Within PBEsol, magnesium-site antimony in Li2MgCl4 [Cmmm] (site fraction 1/4) is found to have a calculated widest gap near the Fermi level of 2.289 eV and a calculated gap between filled and empty levels of 0.588 eV.
Within HSE06, CuAlSTe [Cc] is found to have a calculated widest gap near the Fermi level of 2.487 eV and a calculated gap between filled and empty levels of 2.487 eV.
Gallium-site europium in rock-salt gallium mononitride [Fm-3m] (site fraction 1/27) was studied in HSE06 (remark: doubtful), where its calculated widest gap near the Fermi level equals 2.072 eV. Measurements on undoped GaN (wurtzite, P63mc) find a band gap of 3.4 eV (optical).
Ba2SrUO6 [R-3] was studied in HSE06, where its calculated widest gap near the Fermi level equals 4.233 eV and its calculated gap between filled and empty levels equals 4.233 eV.
Within DD-RSH-CAM, ordered In0.5Al0.5N [Pmn2_1] is found to have a calculated widest gap near the Fermi level of 2.604 eV and a calculated gap between filled and empty levels of 2.604 eV. In the lab, In0.5Al0.5N (alloy, wurtzite, P63mc) shows an optical gap of 2.56 eV (film, sputtered on sapphire, degenerate n-type 10^20-10^21 cm-3, Burstein-Moss shifted).
Ra2LaOsO6 [Fm-3m] was studied in HISS (remark: not the ground state), where its calculated widest gap near the Fermi level equals 2.823 eV, its calculated gap between filled and empty levels equals 2.823 eV and its largest spin moment on one atom equals 1.797 μB.
Neutral interstitial oxygen in In7GaSe6S2 [Pm] (32 atoms/cell) was studied in LDA, where its calculated widest gap near the Fermi level equals 0.478 eV and its calculated gap between filled and empty levels equals 0.478 eV.
Within LDA, neutral gallium on the aluminum site (site 2 of 3) in Ga5Al3AsSb7 [Pmm2] (32 atoms/cell) is found to have a calculated widest gap near the Fermi level of 0.208 eV and a calculated gap between filled and empty levels of 0.208 eV.
Within PBEsol, Pb2SeTe [Pm] (remark: doubtful: the k-mesh, or the interpolation on it, may be too coarse) is found to have a calculated widest gap near the Fermi level of 0.512 eV and a calculated gap between filled and empty levels of 0.512 eV. In experiments on PbSe0.5Te0.5 (alloy, Fm-3m), the band gap is 0.3 eV (300 K, optical gap).
Within DSH, chalcopyrite CuBS2 is found to have a calculated widest gap near the Fermi level of 3.088 eV and a calculated gap between filled and empty levels of 3.088 eV. Experiment gives CuBS2 (I-42d) a band gap of 3.61 eV (powder, UV-Vis diffuse reflectance).
Within DD-r2SCANH, ScAl4N5 [Cm] is found to have a calculated widest gap near the Fermi level of 4.905 eV and a calculated gap between filled and empty levels of 4.905 eV. As measured, Al0.8Sc0.2N (alloy, P63mc) has a band gap of 5.0 eV (film, absorption edge from spectroscopic ellipsometry).
Within r2SCAN+rVV10, Zn substituting for Li in LiMnBO3 [P-6] (1 in 6) (remark: not the ground state; doubtful: the moment doesn't fit the electron count, so bands are partly filled on this k-mesh) is found to have a calculated widest gap near the Fermi level of 1.741 eV and a calculated gap between filled and empty levels of 0.000 eV.
SrV2O5 [Pmmn] was studied in HSE06 (remark: doubtful), where its calculated widest gap near the Fermi level equals 3.364 eV.
Within HSEsol, chalcopyrite cadmium tin diarsenide (remark: doubtful) is found to have a calculated widest gap near the Fermi level of 0.229 eV and a calculated gap between filled and empty levels of 0.229 eV. In experiments on CdSnAs2 (I-42d), the band gap is 0.26 eV (chalcopyrite, 298 K).
zinc monoxide (ZnO) [Pm-3n] was studied in LDA, where its calculated widest gap near the Fermi level equals 0.992 eV and its calculated gap between filled and empty levels equals 0.992 eV. Experimentally, ZnO (P63mc) has a band gap of 3.2 eV (bulk).
Within LDA, zinc-site iridium in pyrite-type zinc dioxide (site fraction 1/8) is found to have a calculated widest gap near the Fermi level of 0.370 eV and a calculated gap between filled and empty levels of 0.000 eV. In the lab, ZnO2 (Pa-3) shows a band gap of 4.5 eV (nanostructure, optical measurement).
Potassium-site barium in KAuBr6 [P-1] (site fraction 1/4) was studied in vdW-DF, where its calculated widest gap near the Fermi level equals 1.041 eV and its calculated gap between filled and empty levels equals 0.000 eV.
Neutral silicon on the germanium site (site 2 of 2) in ZrGe2Si3N8 [Cc] (28 atoms/cell) was studied in DD-r2SCANH, where its calculated widest gap near the Fermi level equals 5.197 eV and its calculated gap between filled and empty levels equals 5.197 eV.
Within PBE0-1/3, BeZn6S4Te3 [Cm] is found to have a calculated widest gap near the Fermi level of 3.235 eV and a calculated gap between filled and empty levels of 3.235 eV.
Within RS-DDH, ScIn6AlN8 [C2/m] is found to have a calculated widest gap near the Fermi level of 1.552 eV and a calculated gap between filled and empty levels of 1.552 eV.
Silver-site molybdenum (3-fold site) in Ag4TeO4S [P2_13] (site fraction 1/16) was studied in HSE06 (remark: doubtful: the moment doesn't fit the electron count, so bands are partly filled on this k-mesh), where its calculated widest gap near the Fermi level equals 0.822 eV, its calculated gap between filled and empty levels equals 0.000 eV, its net spin moment of the cell equals 4.75 μB and its largest spin moment on one atom equals 3.523 μB.
Within DD-RSH-CAM, B substituting for C in KNiAu3C6N6 [P312] (1 in 12) (remark: doubtful) is found to have a calculated widest gap near the Fermi level of 2.606 eV.
Within HSE12, neutral selenium on the sulfur site in HgZn2SSe2 [I-4m2] (30 atoms/cell) is found to have a calculated widest gap near the Fermi level of 1.720 eV and a calculated gap between filled and empty levels of 1.720 eV.
Within r2SCAN, a neutral vacant titanium site in Ca2TiO4 [Fddd] (28 atoms/cell) (remark: doubtful: the run may have ended in a false, metastable or unconverged electronic or spin state) is found to have a calculated widest gap near the Fermi level of 1.850 eV and a calculated gap between filled and empty levels of 0.563 eV.